Benchmark for C6H6B2O4F2 (P-1)

Volume
- calculated, r2SCAN+D3(BJ): 9 Å³/atom
- calculated, rVV10: 9.166 Å³/atom
- calculated, r2SCAN+rVV10: 8.83 Å³/atom
- calculated, HSE06+D3: 9.383 Å³/atom
- calculated, r2SCAN+D4: 9.057 Å³/atom
- lab: 9.34 Å³/atom (100 K, diffraction)